Computed values

BaSnO3 (Cmcm)
functional: SevenNet-l3i5 (machine-learned potential)
volume: 15.3 Å³/atom
observed: BaSnO3 (Pm-3m): volume 13.87 Å³/atom (diffraction)

MgCu₃ (I4/mmm, no. 139)
functional: HSE06
volume: 13.5 Å³/atom

Li9NSe3 (Pm-3m)
functional: PBEsol
formation energy: -1.01 eV/atom

RbK₂OCl (P4/mbm, no. 127)
functional: PBEsol+D3(BJ)
formation energy: -1.68 eV/atom

Ge3N4 (I-43d)
functional: LDA
formation energy: -0.27 eV/atom
observed: Ge3N4 (phase not stated): formation enthalpy -68.2 kJ/mol (298 K)

LaRh₂Li₄ (I4/mmm, no. 139)
functional: PBEsol
remark: doubtful: the cell is unstable against strain in DFT
elastic constant C11: 43.46 GPa
elastic constant C12: 80.22 GPa
elastic constant C13: 51.89 GPa
elastic constant C33: 122.8 GPa
elastic constant C44: -6.53 GPa

TiMoSi₂C₄ (P3m1, no. 156), pressure: 4 GPa
functional: r²SCAN+SOC
density of states within about 0.2 eV of the Fermi level: 0.222 states/eV per atom

Nb₆RhNi (Pm3̄, no. 200)
functional: r²SCAN+rVV10
formation energy: -0.19 eV/atom

Ba₃Y (Cmmm, no. 65)
functional: PET-OMat-S (machine-learned potential)
volume: 52.1 Å³/atom

YScO₃ (yttrium orthoscandate) (Imma, no. 74), pressure: 15 GPa
functional: vdW-DF3-opt1
volume: 11.4 Å³/atom

Zr₄P₂Se₃S (Pm, no. 6)
functional: HSE06+D3(BJ)
remark: doubtful
density of states within about 0.2 eV of the Fermi level: 0.266 states/eV per atom

K2SrCdCl6 (Fm-3m)
functional: PBEsol
formation energy: -1.85 eV/atom